{"compound": "NbO", "space_group": "Pm3̄m", "system": "at 3 GPa", "lab value": "NbO (ordered defect NaCl, Pm-3m) at ambient pressure: Debye temperature = 657 K (calorimetric, extrapolated to 0 K)", "method": "PET-OMAD-S (machine-learned potential)", "speed of sound (longitudinal, polycrystalline) [km s⁻¹]": 7.438, "v_t (polycrystal) [km s⁻¹]": 4.034, "Debye temperature derived from elastic moduli [K]": 583.1}
{"compound": "V3CdN", "space_group": "Pm-3m", "method": "PET-OMat-S (machine-learned potential)", "speed of sound (longitudinal, polycrystalline) [km s⁻¹]": 5.897, "v_t (polycrystal) [km s⁻¹]": 2.670, "Debye temperature derived from elastic moduli [K]": 381.1}
{"compound": "L12 NaPb₃", "method": "PET-OMAD-S (machine-learned potential)", "speed of sound (longitudinal, polycrystalline) [km s⁻¹]": 2.345, "v_t (polycrystal) [km s⁻¹]": 1.196, "Debye temperature derived from elastic moduli [K]": 130.5}
{"compound": "Al₃InP₄", "space_group": "P4̄3m", "method": "PET-OMAD-S (machine-learned potential)", "speed of sound (longitudinal, polycrystalline) [km s⁻¹]": 6.462, "v_t (polycrystal) [km s⁻¹]": 3.492, "Debye temperature derived from elastic moduli [K]": 416.9}
{"compound": "NbRuSi", "space_group": "F-43m", "method": "PET-OMAD-S (machine-learned potential)", "speed of sound (longitudinal, polycrystalline) [km s⁻¹]": 5.679, "v_t (polycrystal) [km s⁻¹]": 2.241, "Debye temperature derived from elastic moduli [K]": 296.1}
{"compound": "LiPtIn2", "space_group": "Fm-3m", "method": "PET-OMAD-S (machine-learned potential)", "speed of sound (longitudinal, polycrystalline) [km s⁻¹]": 3.553, "v_t (polycrystal) [km s⁻¹]": 1.630, "Debye temperature derived from elastic moduli [K]": 211.6}
{"compound": "zinc-blende ZnSe", "space_group": "F-43m", "system": "+0.75% biaxial strain in the (001) plane", "lab value": "unstrained ZnSe (F-43m): longitudinal speed of sound = 4.27 km/s (298 K), transverse speed of sound = 2.46 km/s, Debye temperature = 273 K", "method": "DFT-PBEsol", "speed of sound (longitudinal, polycrystalline) [km s⁻¹]": 4.378, "v_t (polycrystal) [km s⁻¹]": 2.317, "Debye temperature derived from elastic moduli [K]": 273.4}
{"compound": "Ti₄C₃N", "space_group": "Pm3̄m", "method": "DFT (LDA)", "speed of sound (longitudinal, polycrystalline) [km s⁻¹]": 10.52, "v_t (polycrystal) [km s⁻¹]": 6.420, "Debye temperature derived from elastic moduli [K]": 996.3}
{"compound": "pyrite-type OsS₂", "space_group": "Pa3̄", "method": "PET-OMAD-S (machine-learned potential)", "speed of sound (longitudinal, polycrystalline) [km s⁻¹]": 6.162, "v_t (polycrystal) [km s⁻¹]": 3.618, "Debye temperature derived from elastic moduli [K]": 488.3}
{"compound": "epsilon-TiH2", "space_group": "I4/mmm", "method": "DFT-PBEsol", "speed of sound (longitudinal, polycrystalline) [km s⁻¹]": 6.838, "v_t (polycrystal) [km s⁻¹]": 2.551, "Debye temperature derived from elastic moduli [K]": 451.6}
{"compound": "GaAl2P2As", "space_group": "Cm", "method": "DFT-PBEsol", "speed of sound (longitudinal, polycrystalline) [km s⁻¹]": 6.444, "v_t (polycrystal) [km s⁻¹]": 3.651, "Debye temperature derived from elastic moduli [K]": 437.1}
{"compound": "CsCl-type CuSc", "method": "MACE-MPA-0 (machine-learned potential)", "speed of sound (longitudinal, polycrystalline) [km s⁻¹]": 5.111, "v_t (polycrystal) [km s⁻¹]": 2.852, "Debye temperature derived from elastic moduli [K]": 365.2}
{"compound": "zinc blende AlSb", "system": "+0.5% biaxial strain in the (001) plane", "lab value": "unstrained AlSb (F-43m): longitudinal speed of sound = 4.85 km/s (298 K), transverse speed of sound = 2.84 km/s, Debye temperature = 292 K (referred to 0 K)", "method": "DFT-PBEsol", "speed of sound (longitudinal, polycrystalline) [km s⁻¹]": 4.665, "v_t (polycrystal) [km s⁻¹]": 2.629, "Debye temperature derived from elastic moduli [K]": 282.5}
{"compound": "GaAlN₂", "space_group": "P3m1", "system": "+1.2% biaxial strain in the (0001) plane", "method": "DFT-PBEsol", "speed of sound (longitudinal, polycrystalline) [km s⁻¹]": 8.419, "v_t (polycrystal) [km s⁻¹]": 4.885, "Debye temperature derived from elastic moduli [K]": 722.6}
{"compound": "half-Heusler LuNiSb", "space_group": "F4̄3m", "lab value": "longitudinal speed of sound = 4.5 km/s (polycrystal, 295 K, ultrasonic pulse measurement), transverse speed of sound = 2.585 km/s (polycrystal, 295 K, ultrasonic pulse measurement)", "method": "PET-OMAD-S (machine-learned potential)", "speed of sound (longitudinal, polycrystalline) [km s⁻¹]": 4.258, "v_t (polycrystal) [km s⁻¹]": 2.341, "Debye temperature derived from elastic moduli [K]": 286.8}
{"compound": "NaCl-type InTe", "lab value": "InTe (I4/mcm): Debye temperature = 169 K (single crystal, calorimetric, T^3 term of the specific heat)", "method": "PET-OMAD-S (machine-learned potential)", "speed of sound (longitudinal, polycrystalline) [km s⁻¹]": 3.133, "v_t (polycrystal) [km s⁻¹]": 1.567, "Debye temperature derived from elastic moduli [K]": 170.3}